Calculated properties

r2SCAN+U gives NiSiF6 (R-3, no. 148) a slope of Eg versus pressure of 41.2 meV/GPa, a calculated slope of Eg versus the natural logarithm of volume of -1.65 eV, a calculated direct-gap volume deformation potential aV of -1.65 eV, a d ln μ/d ln V of the magnetic moment μ of -0.01 and a bulk modulus B of 40.0 GPa. r2SCAN+rVV10 predicts that PtVSe4 (Cm) has a slope of Eg versus pressure of -142 meV/GPa, a calculated slope of Eg versus the natural logarithm of volume of 4.83 eV, a calculated direct-gap volume deformation potential aV of 0.18 eV, a d ln μ/d ln V of the magnetic moment μ of 0.27 and a bulk modulus B of 33.9 GPa. r2SCAN+rVV10 predicts that C4H8Br4STe (P-1, no. 2) has a slope of Eg versus pressure of -129 meV/GPa, a calculated slope of Eg versus the natural logarithm of volume of 1.40 eV, a calculated direct-gap volume deformation potential aV of 1.44 eV and a bulk modulus B of 10.9 GPa. r2SCAN+U+rVV10 predicts that ZrVI6 (P-31m) has a slope of Eg versus pressure of -60.8 meV/GPa, a calculated slope of Eg versus the natural logarithm of volume of 0.75 eV, a calculated direct-gap volume deformation potential aV of 0.71 eV, a d ln μ/d ln V of the magnetic moment μ of 0.03 and a bulk modulus B of 12.4 GPa. DFT-r2SCAN predicts that Cu5Zn4Te3O18 (C2/c) has a slope of Eg versus pressure of -8.4 meV/GPa, a calculated slope of Eg versus the natural logarithm of volume of 1.11 eV, a calculated direct-gap volume deformation potential aV of 1.08 eV, a d ln μ/d ln V of the magnetic moment μ of 0.04 and a bulk modulus B of 132 GPa. DFT-r2SCAN gives Bi2TeO5 (P21/c) a slope of Eg versus pressure of -164 meV/GPa, a calculated slope of Eg versus the natural logarithm of volume of 5.11 eV, a calculated direct-gap volume deformation potential aV of 4.57 eV and a bulk modulus B of 31.2 GPa. DFT-r2SCAN gives LaAuN (I4/mmm, no. 139) a slope of Eg versus pressure of -13.9 meV/GPa, a calculated slope of Eg versus the natural logarithm of volume of 1.23 eV, a calculated direct-gap volume deformation potential aV of 0.68 eV and a bulk modulus B of 88.2 GPa. DFT-r2SCAN predicts that Cu2O(AsO4) (Pc, no. 7) has a slope of Eg versus pressure of 35.1 meV/GPa, a calculated slope of Eg versus the natural logarithm of volume of -2.41 eV, a d ln μ/d ln V of the magnetic moment μ of -0.97 and a bulk modulus B of 68.5 GPa. r2SCAN+rVV10 predicts that C16H39NaO6Si3 (R3, no. 146) has a slope of Eg versus pressure of 338 meV/GPa, a calculated slope of Eg versus the natural logarithm of volume of -2.78 eV, a calculated direct-gap volume deformation potential aV of -2.86 eV and a bulk modulus B of 8.2 GPa. In the lab, FeAsS (P21/c) shows a bulk modulus of 123 GPa (powder, synchrotron X-ray diffraction in a diamond anvil cell to 28.2 GPa). DFT-r2SCAN gives FeAsS (P21/c, no. 14) a slope of Eg versus pressure of 10.2 meV/GPa, a calculated slope of Eg versus the natural logarithm of volume of -1.54 eV, a calculated direct-gap volume deformation potential aV of -2.42 eV and a bulk modulus B of 152 GPa. r2SCAN+rVV10 gives SbNS (P21/c, no. 14) a slope of Eg versus pressure of -300 meV/GPa, a calculated slope of Eg versus the natural logarithm of volume of 1.91 eV, a calculated direct-gap volume deformation potential aV of -0.95 eV and a bulk modulus B of 6.4 GPa. r2SCAN+U predicts that BiMg2MnO6 (R3) has a slope of Eg versus pressure of -2.3 meV/GPa, a calculated slope of Eg versus the natural logarithm of volume of 0.35 eV, a calculated direct-gap volume deformation potential aV of -3.68 eV, a d ln μ/d ln V of the magnetic moment μ of 0.71 and a bulk modulus B of 152 GPa. r2SCAN+rVV10 gives BiInS (Pnma, no. 62) a slope of Eg versus pressure of -15.1 meV/GPa, a calculated slope of Eg versus the natural logarithm of volume of 0.43 eV, a calculated direct-gap volume deformation potential aV of -1.10 eV and a bulk modulus B of 28.8 GPa. r2SCAN+rVV10 predicts that ordered CsTe0.5S1.5 (P21/c, no. 14) has a slope of Eg versus pressure of -45.4 meV/GPa, a calculated slope of Eg versus the natural logarithm of volume of 0.58 eV, a calculated direct-gap volume deformation potential aV of 0.51 eV and a bulk modulus B of 12.7 GPa. r2SCAN+rVV10 predicts that RbCu2TaSe4 (Ama2, no. 40) has a slope of Eg versus pressure of -27.6 meV/GPa, a calculated slope of Eg versus the natural logarithm of volume of 0.69 eV and a bulk modulus B of 25.1 GPa. r2SCAN+rVV10 gives InS (P63/mmc) a slope of Eg versus pressure of -11.5 meV/GPa, a calculated slope of Eg versus the natural logarithm of volume of 0.33 eV, a calculated direct-gap volume deformation potential aV of 0.33 eV and a bulk modulus B of 28.8 GPa. r2SCAN+rVV10 gives BaAl2S4 (I422, no. 97) a slope of Eg versus pressure of 15.6 meV/GPa, a calculated slope of Eg versus the natural logarithm of volume of -0.59 eV, a calculated direct-gap volume deformation potential aV of 0.42 eV and a bulk modulus B of 37.5 GPa. Experimentally, TaSe2 (phase not stated) has a bulk modulus of 44 GPa. r2SCAN+rVV10 predicts that 2H-TaSe2 (P63/mmc, no. 194) has a slope of Eg versus pressure of -31.0 meV/GPa, a calculated slope of Eg versus the natural logarithm of volume of 1.06 eV, a calculated direct-gap volume deformation potential aV of 0.46 eV, a d ln μ/d ln V of the magnetic moment μ of 0.89 and a bulk modulus B of 34.2 GPa. r2SCAN+U predicts that CuCo2F9 (C2) has a slope of Eg versus pressure of 18.8 meV/GPa, a calculated slope of Eg versus the natural logarithm of volume of -1.93 eV, a d ln μ/d ln V of the magnetic moment μ of 0.09 and a bulk modulus B of 103 GPa. DFT-r2SCAN gives BaAg(SO4)2 (C2/m, no. 12) a slope of Eg versus pressure of -9.1 meV/GPa, a calculated slope of Eg versus the natural logarithm of volume of 0.31 eV, a calculated direct-gap volume deformation potential aV of -0.07 eV, a d ln μ/d ln V of the magnetic moment μ of 0.28 and a bulk modulus B of 34.3 GPa. r2SCAN+U gives V3O5F (Pmn21, no. 31) a slope of Eg versus pressure of -11.6 meV/GPa, a calculated slope of Eg versus the natural logarithm of volume of 2.14 eV, a calculated direct-gap volume deformation potential aV of 2.01 eV, a d ln μ/d ln V of the magnetic moment μ of 0.23 and a bulk modulus B of 185 GPa. DFT-r2SCAN gives Sm2SnS5 (Pbam) (remark: 4f levels left out) a slope of Eg versus pressure of 1.1 meV/GPa, a calculated slope of Eg versus the natural logarithm of volume of -0.09 eV, a calculated direct-gap volume deformation potential aV of -0.55 eV and a bulk modulus B of 80.8 GPa. DFT-r2SCAN gives BaAgF6 (P-1, no. 2) a slope of Eg versus pressure of -10.3 meV/GPa, a calculated slope of Eg versus the natural logarithm of volume of 0.42 eV, a calculated direct-gap volume deformation potential aV of 0.42 eV, a d ln μ/d ln V of the magnetic moment μ of -0.08 and a bulk modulus B of 41.0 GPa. r2SCAN+U gives Zn3CoFe8O16 (P-4m2, no. 115) a slope of Eg versus pressure of -17.9 meV/GPa, a calculated slope of Eg versus the natural logarithm of volume of 3.30 eV, a d ln μ/d ln V of the magnetic moment μ of 0.06 and a bulk modulus B of 184 GPa. DFT-r2SCAN predicts that hexagonal Tb(OH)3 (P63/m, no. 176) (remark: 4f levels left out) has a slope of Eg versus pressure of 33.1 meV/GPa, a calculated slope of Eg versus the natural logarithm of volume of -2.72 eV, a calculated direct-gap volume deformation potential aV of -2.72 eV and a bulk modulus B of 82.0 GPa. DFT-r2SCAN gives K2PdTe3O12 (R-3m, no. 166) a slope of Eg versus pressure of 54.4 meV/GPa, a calculated slope of Eg versus the natural logarithm of volume of -6.21 eV, a calculated direct-gap volume deformation potential aV of -6.28 eV and a bulk modulus B of 114 GPa. DFT-r2SCAN gives CaCu(SeO3)2 (C2/c, no. 15) a slope of Eg versus pressure of 2.5 meV/GPa, a calculated slope of Eg versus the natural logarithm of volume of -0.13 eV, a calculated direct-gap volume deformation potential aV of -0.14 eV, a d ln μ/d ln V of the magnetic moment μ of -0.03 and a bulk modulus B of 53.2 GPa. r2SCAN+U predicts that Fe(SeO4)F (C2/c) has a slope of Eg versus pressure of 7.5 meV/GPa, a calculated slope of Eg versus the natural logarithm of volume of -0.35 eV, a calculated direct-gap volume deformation potential aV of -0.35 eV, a d ln μ/d ln V of the magnetic moment μ of 0.01 and a bulk modulus B of 47.6 GPa. r2SCAN+U predicts that BaTm2NiO5 (Immm) (remark: 4f levels left out; 4f moments left out) has a slope of Eg versus pressure of -27.2 meV/GPa, a calculated slope of Eg versus the natural logarithm of volume of 4.17 eV, a calculated direct-gap volume deformation potential aV of 3.11 eV, a d ln μ/d ln V of the magnetic moment μ of 0.05 and a bulk modulus B of 153 GPa. r2SCAN+rVV10 predicts that Sr3SnSe4 (Pmm2, no. 25) has a slope of Eg versus pressure of -64.7 meV/GPa, a calculated slope of Eg versus the natural logarithm of volume of 2.89 eV, a calculated direct-gap volume deformation potential aV of 2.85 eV and a bulk modulus B of 44.7 GPa. DFT-r2SCAN gives GdCuO3 (Pnma, no. 62) a slope of Eg versus pressure of -5.7 meV/GPa, a calculated slope of Eg versus the natural logarithm of volume of 0.66 eV, a d ln μ/d ln V of the magnetic moment μ of 0.01 and a bulk modulus B of 117 GPa. r2SCAN+rVV10 predicts that SiSeS (P21/c, no. 14) has a slope of Eg versus pressure of -178 meV/GPa, a calculated slope of Eg versus the natural logarithm of volume of 2.69 eV, a calculated direct-gap volume deformation potential aV of 3.00 eV and a bulk modulus B of 15.1 GPa.